rigid-ion Morse (force field) run on Mg3MnO4 [Pmmm, no. 47] finished: volume per atom = 10 A^3/atom
LDA run on MgCN2 [R-3m, no. 166], -1.5% biaxial strain in the (11-20) plane finished: volume per atom = 10 A^3/atom
PET-OMat-S (machine-learned potential) run on Ti3Co4Ag [P3m1, no. 156] finished: volume per atom = 14 A^3/atom
GGA-PBEsol run on In7P5As2 [I-4m2], +1.5% biaxial strain in the (100) plane finished: volume per atom = 27 A^3/atom
MACE-MPA-0 (machine-learned potential) run on MgScRhPt [P4_2/mmc, no. 131] finished: volume per atom = 16 A^3/atom
GGA-PBEsol run on PdCr2Te4 [C2/m, no. 12] (remark: not the ground state) finished: volume per atom = 23 A^3/atom
LDA run on KSnP [P6_3mc, no. 186] finished: volume per atom = 27 A^3/atom
r²SCAN run on MnP-type WP [Pnma, no. 62] finished: volume per atom = 15 A^3/atom [measured: volume = 14.39 Å³/atom (diffraction)]
PET-OMat-S (machine-learned potential) run on Mn3Sn [Fm-3m, no. 225], -4.5% uniaxial strain along [001] (remark: not the ground state) finished: volume per atom = 14 A^3/atom [measured: unstrained Mn3Sn (P63/mmc): volume = 15.77 Å³/atom (diffraction)]
MACE-MPA-0 (machine-learned potential) run on Sb [P6_3/mmc, no. 194] finished: volume per atom = 27 A^3/atom [measured: volume = 25.11 Å³/atom (diffraction)]
PET-MAD-S 1.6 (machine-learned potential) run on CsYO2 [P6_3/mmc, no. 194], at 10 GPa finished: volume per atom = 17 A^3/atom
GGA-PBEsol run on NbPtCo2 [Amm2] finished: volume per atom = 13 A^3/atom
GGA-PBEsol run on ordered Mg0.5Zn0.5Pt3 [Fm-3m, no. 225], -2.4% biaxial strain in the (111) plane finished: volume per atom = 14 A^3/atom
HSE06 run on SrCa2N2 [P-3m1, no. 164] finished: volume per atom = 19 A^3/atom
PET-OMat-S (machine-learned potential) run on Pt6GaGe [I-42m, no. 121] finished: volume per atom = 15 A^3/atom
r²SCAN run on BaAuZn2Ga [I4mm, no. 107] finished: volume per atom = 22 A^3/atom
r²SCAN run on SrCa2Te3 [C2/m, no. 12], Immm order finished: volume per atom = 34 A^3/atom
r²SCAN run on CoCu6Al7 [P2/m, no. 10], -0.75% biaxial strain in the (001) plane finished: volume per atom = 13 A^3/atom
HSE06 run on BeZn2Se2Te [P3m1, no. 156], +2.25% biaxial strain in the (10-10) plane finished: volume per atom = 24 A^3/atom
r²SCAN run on Cr3Si-type V3Pt, at 3 GPa finished: volume per atom = 14 A^3/atom [measured: V3Pt (Pm-3n) at ambient pressure: volume = 13.95 Å³/atom (diffraction)]
r²SCAN run on Nb6AlGaC2 [Amm2], +3% biaxial strain in the (010) plane finished: volume per atom = 15 A^3/atom
LDA run on Sn2Sb2Te3S2 [Cm, no. 8] finished: volume per atom = 29 A^3/atom
GGA-PBEsol run on TaTi2W3Al2 [C2, no. 5] finished: volume per atom = 16 A^3/atom
PET-OMat-S (machine-learned potential) run on NpSbTe [P4/nmm, no. 129] finished: volume per atom = 28 A^3/atom
PET-OMAD-S (machine-learned potential) run on In3AlP2Sb2 [P3m1, no. 156], -0.5% biaxial strain in the (10-10) plane finished: volume per atom = 28 A^3/atom
GGA-PBEsol run on WAlO4 [Cm] finished: volume per atom = 10 A^3/atom [measured: WAlO4 (C2/m): volume = 9.78 Å³/atom (diffraction)]
r²SCAN run on Sn5CdSe6 [C2/m, no. 12] finished: volume per atom = 27 A^3/atom
GGA-PBEsol run on Zr5FeZn4 [P4/mmm, no. 123] finished: volume per atom = 17 A^3/atom
GGA-PBEsol run on Zr2Cr2CN3 [Imm2], spins alternating (001) planes finished: volume per atom = 10 A^3/atom
r²SCAN run on La6GaPb2 [Amm2] finished: volume per atom = 33 A^3/atom
LDA run on Kr [Im-3m, no. 229] finished: volume per atom = 39 A^3/atom
r²SCAN+rVV10 run on CrF6 [R-3], at 6 GPa finished: volume per atom = 10 A^3/atom